First-principles data

Task: estimate the PBE result for Lu4Ba3O9 (space group R3).
Answer: V/N 17 Å³/atom
Measurements on it find a volume of 16.24 Å³/atom (diffraction).

Q: What does r2SCAN give for Na4Al3Ti3O12Cl (space group P1)?
A: The V/N is 14 Å³/atom.

Task: estimate the r2SCAN+U result for CrAsO4 (space group P21/c).
Answer: V/N 10 Å³/atom

Q: What does HSE06 give for MnF (space group R-3m)?
A: The V/N is 15 Å³/atom.

Q: What does r2SCAN give for CuSO4 (space group Pnma)?
A: The V/N is 11 Å³/atom.
Measurements on it find a volume of 11.30 Å³/atom (diffraction).

Task: estimate the r2SCAN+D4 result for Se6Br3Cl (space group P1).
Answer: V/N 29 Å³/atom

Q: What does PBE give for Ag6TlSe3 (space group P63/m)?
A: The V/N is 23 Å³/atom.

Task: estimate the r2SCAN result for Mn2Os (space group Cmcm).
Answer: V/N 13 Å³/atom

Q: What does r2SCAN+U give for Co2O(PO4) (space group Imma)?
A: The V/N is 11 Å³/atom.

Q: What does r2SCAN+rVV10 give for CONBr (space group Cmc21)?
A: The V/N is 18 Å³/atom.

Task: estimate the PBEsol result for CuPaGe (space group P63/mmc).
Answer: V/N 18 Å³/atom

Task: estimate the r2SCAN result for MnCoPt2 (space group P4/mmm).
Answer: V/N 14 Å³/atom

Q: What does PBE give for Ba2CaB2O6 (space group C2/m)?
A: The V/N is 14 Å³/atom.
Experimentally, it has a volume of 13.76 Å³/atom (diffraction).

Q: What does r2SCAN+rVV10 give for AgRb2I (space group R-3m)?
A: The V/N is 47 Å³/atom.

Q: What does r2SCAN+U give for MoMgBa2O6 (space group P-3m1)?
A: The V/N is 15 Å³/atom.

Q: What does r2SCAN give for chalcopyrite CuBSe2 (space group I-42d)?
A: The V/N is 17 Å³/atom.

Task: estimate the r2SCAN+rVV10 result for MnTl2O4 (space group Fddd).
Answer: V/N 17 Å³/atom

Task: estimate the r2SCAN result for La4Ba3O9 (space group R3).
Answer: V/N 20 Å³/atom

Task: estimate the r2SCAN+rVV10 result for Be2NiMn (space group P4/mmm).
Answer: V/N 10 Å³/atom

Q: What does PBE give for PdCl2 (space group P-3m1)?
A: The V/N is 29 Å³/atom.
Experiment gives PdCl2 (Pnnm) a volume of 23.33 Å³/atom (diffraction).

Task: estimate the r2SCAN result for ThBiTe (space group P4/nmm).
Answer: V/N 32 Å³/atom

Task: estimate the r2SCAN result for NdPS (space group Pnma).
Answer: V/N 22 Å³/atom

Task: estimate the HSE06 result for TaSrNaO4 (space group P4/nmm).
Answer: V/N 14 Å³/atom

Task: estimate the r2SCAN result for Ga7Ni9 (space group Pm-3m).
Answer: V/N 12 Å³/atom